DFT results

optB86b-vdW gives silver cyanate (AgOCN) (P21/m) a calculated band gap of 3.09 eV.
DFT-r2SCAN predicts that Ca3HfSi2O9 (120) (P21/c) has an ionization potential of 5.43 eV.
phonons alone in r²SCAN, at 300 K predicts that ErGa6 (P4/nbm) has an electronic mean free path ℓ at T = 300 K calculated with r²SCAN of 10.0 nm.
r²SCAN, at 300 K with vibrations gives WRu3 (P63/mmc) an equilibrium volume at 300 K (r2SCAN + phonons) of 14.14 Å3/atom.
DFT-r2SCAN predicts that ZnSiO3 (P21) has a calculated band gap of 4.16 eV.
DFT-HSE06 predicts that Li4TaH9 (R3) has a calculated band gap of 4.36 eV.
r²SCAN+rVV10 predicts that TaPo2Te3 (041) (Cmcm) has an E_surf of 0.19 J/m^2.
Boltzmann equation in r²SCAN predicts that Li2ScMgSnSb (R3m) has a Wigner coherence term as a fraction of the total lattice thermal conductivity at 300 K (r2SCAN, Boltzmann transport) of 8.86 % and a mean phonon Γ/ω at 300 K (r2SCAN BTE) of 7.85 %.
r²SCANh gives iron germanium sulfide (Fe2GeS4) (I-4) a heat of formation of -0.60 eV per atom.
DFT-HSE06 gives K2Hf3O6(O2) (P21/m) a net magnetization of 0.00 μB/atom.
DFT-r2SCAN gives W2Se7 (P3) an ε∞ (r2SCAN) of 11.67.
DFT-r2SCAN predicts that MgMnGe (Pnma) has an average volume per atom of 17.5 Å3/atom. In the lab, MgMnGe (P4/nmm) shows a volume of 17.14 Å³/atom (diffraction).
DFT-r2SCAN gives Pt2Te13 (P21/m) (wavelength: 633, thickness: 10) a CIE b* of 1, a CIE 1976 a,b chroma of 2, a fraction of incident solar radiation absorbed by a flat surface of 44 %, a daylight transmittance at a film thickness of 10 nm of 27 %, a width of the spectral range with hyperbolic behavior of 0.00 eV and a reflectance difference between polarizations at 633 nm of 31 points.
DFT-r2SCAN predicts that BaLa4Si3O13 (0001) (P-3) (remark: may be polar) has an E_surf of 1.41 J/m^2.
DFT-r2SCAN predicts that ordered CdTe0.5S0.5 (I-42d) has a density of 5.33 g/cm^3, a formation energy ΔEcp relative to the most competing phases of 22 meV atom⁻¹ and a cohesive energy Ec of 2.51 eV per atom.
r²SCAN+rVV10 predicts that HgGaAlSiAs4 (I-4) has a net magnetization of 0.00 μB/atom.
DFT-r2SCAN predicts that SrPbLuTaO6 (P21) has a heat of formation of -3.04 eV per atom.
a learned potential, on a structure that the potential relaxed and DFT didn't predicts that Ti3Mo3Ga2 (R32) has an equilibrium volume V0 from ML force field relaxation only (no DFT relaxation) of 15.46 Å3/atom, a ΔEf with both energy and relaxation from an ML potential instead of DFT of -0.264 eV per atom and an energy relative to competing phases from a machine-learning potential, on a geometry optimized with the potential but not with DFT of 72 meV atom⁻¹.
r²SCAN+rVV10 gives KBa2HfTe5 (Cmcm) a width of the transparency window above the lowest plasmon of 0.00 eV, a width of the spectral range with hyperbolic behavior of 1.37 eV, a CIE 1976 a,b chroma of 9, a lightness L* of 61, a CIELAB a* of -8 and a CIE b* of -3.
DFT-r2SCAN gives AlB2-type VB2 (P6/mmm) a net magnetization of 0.00 μB/atom.
DFT-r2SCAN gives BeV4Se8 (F-43m) a density of 5.44 g/cm^3, a formation energy ΔEcp relative to the most competing phases of -7 meV atom⁻¹ and a cohesive energy Ec of 4.22 eV per atom.
strained cells' levels (r²SCAN, without spin-orbit coupling) predicts that gallium telluride (GaTe) (P-3m1) (temperature: 600, bands: hse06, carriers: holes, doping: 19) has a hole deformation potential of 2.8 eV.
r²SCAN+rVV10 gives TlGeTe2 (110) (I4/mcm) a workfunction of 3.70 eV.
DFT-HSE06 predicts that AgCuWTe4 (I222) has a calculated band gap of 1.08 eV.
DFT-HSE06 predicts that Th3SnO8 (Pca21) has a calculated minimum direct band gap of 4.29 eV, a density of 9.36 g/cm^3 and a formation energy ΔEcp relative to the most competing phases of 27 meV atom⁻¹.
r²SCAN+rVV10 predicts that Li2IrF (P63/mmc) has a charge-current spin polarization Pj (majority spin positive) of 0.00 %, a √⟨v_F²⟩ of 6.59 10⁵ m/s, a ħω_p (minimum over directions) of 0.15 eV, a resistivity scaling figure of merit ρ0 × λ of 12.5 10⁻¹⁶ Ω m², a resistivity–mean free path product along the most favorable axis of 8.3 10⁻¹⁶ Ω m² and a max. eigenvalue of the ωp tensor of 7.03 eV.
optB86b-vdW gives Ga2S3 (R-3m) a heat of formation of -0.59 eV per atom. Experimentally, Ga2S3 (Cc) has a formation enthalpy of -516.3 kJ/mol (298 K).
r²SCAN, static, by perturbation theory predicts that Cs2LiVO4 (Cmc21) has a max. static d_eff (all polarizations parallel) of 3.06 pm/V and a static Kurtz–Perry effective NLO coefficient dKP of 1.95 pm/V.
phonons alone in r²SCAN, at 300 K gives Dy2MgPd2 (P4/mbm) an electronic mean free path ℓ at T = 300 K calculated with r²SCAN of 4.8 nm.
DFT-r2SCAN gives ScTiN2 (R-3m) a density of 4.88 g/cm^3, a formation energy ΔEcp relative to the most competing phases of -1 meV atom⁻¹ and a cohesive energy Ec of 6.63 eV per atom.
DFT-PBEsol gives BeW6O12 (R3) a net magnetization of 0.00 μB/atom.
r²SCAN+rVV10 predicts that HfIrAs (110) (Pnma) has a workfunction of 4.61 eV.